When SnSiC₂ in No. 186 (uniaxial [0001] strain of -1%) is calculated with DFT-PBEsol (remark: doubtful: it includes the strain energy of another functional's geometry), the strain energy per atom is -0.081 meV atom⁻¹.

We ran vdW-DF-cx on the hafnium ruthenium nitride Hf₃RuN₄ in No. 166 and found that its mean atomic volume is 11.0 Å3/atom.

We ran revTPSS on ZrSi3O8 in P3m1 (remark: doubtful: it includes the strain energy of another functional's geometry) and found that its ΔHf is -2.85 eV/atom.

Experimentally, unstrained InAs (F-43m) has a volume of 27.79 Å³/atom (diffraction). When wurtzite InAs in P63mc (+1.5% biaxial strain in the (0001) plane) is calculated with GFN1-xTB (tight binding), the mean atomic volume is 28.6 Å3/atom.

We ran DFT (LDA) on NaZnHCl2 in Pmmm (remark: doubtful: it includes the strain energy of another functional's geometry) and found that its ΔHf is -1.11 eV/atom.

When the barium ruthenium tantalum oxide Ba₂RuTaO₆ in No. 123 is calculated with DFT-PBE, the length of lattice vector a is 4.095 Å, the unit-cell edge length c is 8.137 Å, the calculated density is 7.941 g/cm^3, the mean distance to the closest neighbouring atom is 2.169 Å, the minimum first-shell distance around Ru is 2.048 Å and the distance from Ru to its farthest first-shell neighbor is 2.096 Å.

We ran PET-OMat-S (machine-learned potential) on the tantalum niobium selenide TaNbSe₈ in No. 89 and found that its Voigt–Reuss–Hill shear modulus is 33.39 GPa, its isotropic Young's modulus in the Voigt–Reuss–Hill (VRH) scheme is 82.13 GPa, its second-order elastic constant C11 is 101.5 GPa, its second-order elastic constant C12 is 27.67 GPa, its second-order elastic constant C13 is 17.20 GPa and its second-order elastic constant C33 is 130.1 GPa.

When Ge₂SiC in No. 156 (+3% (0001) biaxial strain) is calculated with DFT-PBE, the strain energy per atom is 17.99 meV atom⁻¹ and the average in-plane normal stress (+ tensile, − compressive) is 5.543 GPa.

When the copper oxide CuO in No. 131 (+2% [110] uniaxial strain, lateral dimensions fixed) is calculated with DFT-PBE, the lowest zone-centre optic mode frequency (negative when imaginary) is 172.5 cm^-1.

Experiment gives ZrCl4 (P2/c) a volume of 27.82 Å³/atom (diffraction). We ran PBE+D3(BJ) on the zirconium chloride ZrCl₄ in No. 13 and found that its mean atomic volume is 27.6 Å3/atom.

We ran DFT-PBE on Y2AlBN4 in Cm and found that its directionally averaged hole effective mass (harmonic mean) is 1.887 m_e.

We ran DFT (LDA) on a sheet of MoReTe4 (+0.8% uniaxial strain along a shortest lattice vector) and found that its E_vac − EF is 4.66 eV.

We ran PET-OMAD-S (machine-learned potential) on SnGeO₄ in No. 119 (+2.4% [001] uniaxial strain, lateral dimensions fixed) and found that its lowest zone-centre optic mode frequency (negative when imaginary) is 139.8 cm^-1.

We ran DFT (LDA) on Fe3Co2Ni in P4/mmm (+2% uniaxial strain along [001]) and found that its net magnetic moment μ is 1.96 Bohr magnetons per atom.

We ran MACE-MPA-0 (machine-learned potential) on the bismuth indium oxide BiIn₃O₆ in No. 146 and found that its mean atomic volume is 14.1 Å3/atom.

When NbW in I41/amd (-3% biaxial strain in the (110) plane) is calculated with DFT-PBE, the strain perpendicular to the (110) plane is 3.381 %.

When the niobium tungsten sulfide NbWS₄ in No. 187 (-1% (0001) biaxial strain) is calculated with PBE+D3(BJ), the mean atomic volume is 17.7 Å3/atom.

Measurements on Tl3AsS3 (R3m) find a highest zone-centre phonon of 357 cm⁻¹ (powder, 77 K, infrared absorption). We ran DFT-PBEsol on Tl3AsS3 in R3m (remark: without LO-TO splitting) and found that its ω_max(Γ) is 343 cm^-1.

We ran DFT (LDA) on MoRuSe₂Te₂ in No. 10 (at 2 gigapascals) and found that its density of states within about 0.2 eV of the Fermi energy is 0.449 states/eV per atom.

We ran DFT-PBE on GaAlN2 in P3m1 (-3% biaxial strain in the (0001) plane, other dimensions held) and found that its mean distance to the closest neighbouring atom is 1.888 Å, its minimum first-shell distance around Ga is 1.907 Å and its distance from Ga to its farthest first-shell neighbor is 1.955 Å.

When intermetallic NbNi₉Al₂ in No. 123 (+1.5% [100] uniaxial strain, lateral dimensions fixed) is calculated with WC (remark: doubtful), the density of states within about 0.4 eV of the Fermi energy is 0.512 states/eV per atom.

We ran DFT-PBE on the nickel indium antimonide Ni₂InSb in No. 123 and found that its mean atomic volume is 16.5 Å3/atom.

When the tantalum vanadium phosphide TaVP₂ in No. 5 (-1% (001) biaxial strain) is calculated with DFT-PBEsol, the strain energy per atom is 4.388 meV atom⁻¹ and the average in-plane normal stress (+ tensile, − compressive) is -4.880 GPa.

We ran DFT (LDA) on the hafnium tantalum selenide HfTaSe₄ in No. 12 (-2% (001) biaxial strain) and found that its density of states within about 0.2 eV of the Fermi energy is 0.355 states/eV per atom.